When Sn in P63/mmc, #194 (+1.6% biaxial strain parallel to (11-20), zero out-of-plane strain) is calculated with DFT-PBEsol, the avg. NN distance rNN is 2.854 Å, the min. Sn–1NN distance is 2.854 Å and the maximum first-shell Sn–neighbour separation r_max is 2.883 Å.

We ran DFT-PBE on Y2TaNbO8 in C222, #21 (remark: doubtful) and found that its directionally averaged hole effective mass (harmonic mean) is 2.934 m_e.

We ran DFT (LDA) on a sheet of Bi2Se2Te (+1.6% biaxial strain in its plane) and found that its min. optical phonon freq. at Γ (imag. as negative) is 44.10 cm^-1.

Measurements on unstrained PdSi (B31, Pnma) find a band gap of 0 eV (a metal, no gap). We ran revPBE on PdSi in P213, #198 (using the CoSi cell parameters) and found that its computed band-gap energy is 0.00 eV.

We ran DFT-PBE on cubic BaTiO3 ((001) biaxial strain, ε = +1.2%) and found that its E(ε) − E(0) is 3.451 meV/atom and its average in-plane normal stress (+ tensile, − compressive) is 3.488 GPa.

When Ni11Zn2O13 in Immm, #71 is calculated with DFT (r2SCAN), the net spin moment is 0.08 μB/atom.

We ran DFT-PBE on VW2CN2 in Cm (+1.5% biaxial strain in the (010) plane) and found that its computed band-gap energy is 0.00 eV.

When Ga2B2N3P in Pmm2, #25 (at 2 GPa) is calculated with GW (G0W0@PBE), the computed band-gap energy is 2.45 eV.

We ran rev-vdW-DF2 on W2Se3Te in P3m1, #156 (at 2 GPa) and found that its a-axis lattice constant is 3.335 Å, its unit-cell parameter c is 13.00 Å, its crystal density is 9.708 g/cm³, its avg. NN distance rNN is 2.573 Å, its min. Te–1NN distance is 2.712 Å and its maximum first-shell Te–neighbour separation r_max is 2.712 Å.

We ran MACE-MPA-0 (machine-learned potential) on wurtzite SiGe ((0001) biaxial strain, ε = +2.4%) and found that its min. optical phonon freq. at Γ (imag. as negative) is 91.85 cm^-1.

We ran MACE-MPA-0 (machine-learned potential) on Cu2MnTiS4 in I-42m (remark: not the ground state) and found that its C44 is 23.99 GPa, its VRH Poisson's ratio is 0.381, its polycrystalline P-wave velocity is 4.931 km s⁻¹, its polycrystalline transverse sound velocity is 2.159 km s⁻¹ and its elastic Debye temperature θD is 269.3 K.

In experiments on Mo (Im-3m), the volume is 15.58 Å³/atom (diffraction). When Mo in Im-3m is calculated with DFT-PBE, the mean atomic volume is 15.9 Å³ per atom.

When ZrTi2PdSi4 in Pm, #6 is calculated with vdW-DF-cx, the computed band-gap energy is 0.00 eV.

When InAlPSb in R3m, #160 is calculated with DFT-PBE, the crystal density is 4.334 g/cm³, the avg. NN distance rNN is 2.510 Å, the a-axis lattice constant is 4.314 Å, the unit-cell parameter c is 21.00 Å and the first-shell ⟨d⟩ at the P site is 2.375 Å.

When Ta4NbCr3C4 in Pm, #6 is calculated with r²SCAN+rVV10, the density of electronic states g(E) within roughly 0.4 eV on either side of the Fermi level is 0.533 states/eV per atom.

We ran DFT-PBEsol on PdCoOS in R3m, #160 (-1.2% uniaxial deformation along [0001]) and found that its ⟨ε⊥⟩ is 0.519 %.

We ran DFT (LDA) on In2AsSb in P-4m2, #115 ((100) biaxial strain, ε = -1.5%) and found that its mean atomic volume is 30.1 Å³ per atom.

We ran DFT-PBEsol on CsCu2Cl3 in Cmcm, #63 (+4.5% biaxial strain parallel to (001), zero out-of-plane strain) and found that its electron effective mass m* is 0.42 m_e.

When gamma-Si3N4 is calculated with DFT-PBE (remark: doubtful: it includes the strain energy of another functional's geometry), the structural energy difference relative to the P63/m form is 143.4 meV/atom.

When PbSnI4 in R-3m, #166 ((0001) biaxial strain, ε = +1.5%) is calculated with rev-vdW-DF2, the a-axis lattice constant is 4.594 Å, the unit-cell parameter c is 41.66 Å, the crystal density is 5.452 g/cm³, the avg. NN distance rNN is 3.236 Å, the min. Sn–1NN distance is 3.219 Å and the maximum first-shell Sn–neighbour separation r_max is 3.219 Å.

We ran PBE0@PBE on pyrite-type CdSe2 and found that its computed lowest direct band-gap energy E_dir is 2.232 eV.

When marcasite-type RuSb2 ((001) biaxial strain, ε = +2.4%) is calculated with vdW-DF-C09, the min. optical phonon freq. at Γ (imag. as negative) is 86.60 cm^-1.

When TiO2 (anatase, I41/amd) is measured, the electron mass is 1 m_e (smallest effective mass, slightly oxygen-deficient). We ran r²SCAN+rVV10 on baddeleyite-type TiO2 in P21/c and found that its electron effective mass m* is 1.95 m_e.

When Rh6PbGe in P-6m2, #187 is calculated with optB88-vdW (remark: doubtful: it includes the strain energy of another functional's geometry), the E_f is 0.03 eV atom⁻¹.

We ran DFT-PBE on BaAu2PbO4 in C2/m, #12 ((001) biaxial strain, ε = +1.5%) (remark: doubtful) and found that its density of electronic states g(E) within roughly 0.2 eV on either side of the Fermi level is 0.236 states/eV per atom.

We ran rev-vdW-DF2 on Sn4SSe3 in Pm, #6 and found that its electron effective mass m* is 0.17 m_e.

When cubic SrTiO3 ((111) biaxial strain, ε = -3%) is calculated with RPBE, the directionally averaged hole effective mass (harmonic mean) is 1.163 m_e.

When TaVSe5 in I4mm (at 2 GPa) is calculated with DFT (LDA), the density of electronic states g(E) within roughly 0.2 eV on either side of the Fermi level is 0.635 states/eV per atom.

We ran PET-OMat-S (machine-learned potential) on KLaTi2O6 in I-42m, #121 (+1.6% biaxial strain parallel to (001), zero out-of-plane strain) and found that its E(ε) − E(0) is 7.259 meV/atom and its average in-plane normal stress (+ tensile, − compressive) is 5.746 GPa.

When ScFeSi3 in Cmmm, #65 is calculated with DFT-PBE, the maximum spin magnetic moment on a single atom is 0.000 Bohr magnetons.

We ran DFT-PBEsol on Ca2ZrTiO6 in I4/m and found that its crystal density is 4.375 g/cm³, its avg. NN distance rNN is 2.053 Å, its a-axis lattice constant is 5.478 Å, its unit-cell parameter c is 7.974 Å and its ⟨d⟩ from the Ca site to its 12 NNs is 2.785 Å.

When CoPt2Ni2 in Imm2, #44 is calculated with DFT-PBE, the density of electronic states g(E) within roughly 0.2 eV on either side of the Fermi level is 1.245 states/eV per atom, the spin polarization near the Fermi level is -67.76 % and the maximum spin magnetic moment on a single atom is 1.889 Bohr magnetons.